Pd2Ge (P63/mmc), on the lattice of Pd2Sn by WC -> theoretical band gap 0.00 eV
GaAlAs2 (P-4m2) by GGA-PBEsol -> mean electron mass 0.07 electron masses
InBiTa2O8 (I-4) by mBJ -> hole mass (harmonic mean over directions) 1.661 m_e
InAlSb2 (P3m1) by GGA-PBEsol -> volume 31.8 Å³ per atom
Zn3Al2S5Se (R3), +2% biaxial strain in the (0001) plane by GGA-PBEsol -> volume 21.4 Å³ per atom
AlB4N5 (I-4), -1.5% uniaxial strain along [001] by TPSS -> hole mass (harmonic mean over directions) 0.625 m_e, energy relative to the unstrained cell 2.496 meV/atom, uniaxial stress, positive in tension -7.536 GPa
CI2OS (P21/c) by rVV10 -> theoretical smallest direct gap 1.690 eV
Sc5GaAs6 (P4/mmm) by PET-OMAD-S (machine-learned potential) -> shear modulus (Hill average) 42.40 GPa, Young's modulus (Hill average) 108.8 GPa, elastic constant C11 149.5 GPa, elastic constant C12 83.61 GPa, elastic constant C13 29.73 GPa, elastic constant C33 170.5 GPa
Cr2NiAu (P4/mmm), +2.4% uniaxial strain along [110], other dimensions held by PBEsol+DMFT -> largest lasting moment of a d shell in the paramagnet 3.662 μB, largest instantaneous moment of a d shell 3.875 μB
CrAsSiO (Pmmn), spins parallel by GGA-PBEsol -> net moment 0.94 μB per atom
Pt3HgIn2 (P4/mmm) by GGA-PBEsol -> density of states within about 0.2 eV of the Fermi level 0.461 states/eV per atom
SnZnSe2 (P3m1) by r2SCAN+D3(BJ) -> bulk modulus 29 GPa
Bi2Se3 (P-421c) by PET-OMAD-S (machine-learned potential) -> volume 31.3 Å³ per atom [experimental value: Bi2Se3 (R-3m): volume 28.38 Å³/atom (diffraction)]
CrS (P63/mmc), +2.4% biaxial strain in the (0001) plane by DFT-LDA -> energy relative to the unstrained cell 3.611 meV/atom, mean in-plane stress, positive in tension 2.123 GPa
PbSnMgTe3 (Imm2) by GW (G0W0@HSE06) -> theoretical band gap 0.52 eV
Pt2PdTeSe5 (Cm) by HSE06 hybrid DFT -> theoretical band gap 0.00 eV
BaAlCuS3 (Cmcm) by GGA-PBEsol -> volume 19.6 Å³ per atom
Ca3In2O6 (I4/mmm) by vdW-DF-cx (remark: doubtful: it includes the strain energy of another functional's geometry) -> energy of formation -2.32 eV per atom
K2Al2Se3S (Pm), on the lattice of Rb2Al2Se3S by TPSSh -> theoretical smallest direct gap 3.853 eV, median energy of the optical transitions 7.391 eV
B19 MgCd by MACE-MPA-0 (machine-learned potential) -> shear modulus (Hill average) 16.27 GPa, Young's modulus (Hill average) 42.79 GPa, Poisson's ratio (Hill average) 0.315, longitudinal speed of sound in a polycrystal 3.378 km/s, transverse speed of sound in a polycrystal 1.756 km/s, elastic Debye temperature 210.4 K
NaRa2ReO6 (Fm-3m) by revTPSS -> volume 15.0 Å³ per atom
TiPt3 (Pmmn) by WC -> density of states within about 0.2 eV of the Fermi level 0.448 states/eV per atom
TiRhCo2 (P4/mmm) by r2SCAN meta-GGA (remark: doubtful: a missing or small moment may come from starting with too little spin, or none) -> elastic constant C13 182.0 GPa, elastic constant C33 342.3 GPa, elastic constant C44 170.7 GPa
CdGeTeO6 (P312) by PBEsol+D3(BJ) -> theoretical band gap 1.97 eV